First-principles data

[DFT (PBE)] Li6MoO8Si (Pm), +3% biaxial strain in the (001) plane: volume = 11.3 Å³ per atom
[CHGNet 0.3.0 (machine-learned potential)] FeLa2O6Sc (R-3): volume = 13.0 Å³ per atom
[DFT (r2SCAN)] FeO6Sr2W (Fm-3m): volume = 12.5 Å³ per atom; vs experimental value: FeO6Sr2W (P21/c): volume 12.57 Å³/atom (diffraction)
[PET-MAD-S 1.6 (machine-learned potential)] ordered In0.5Al0.5As0.5Sb0.5 (Pm): volume = 28.7 Å³ per atom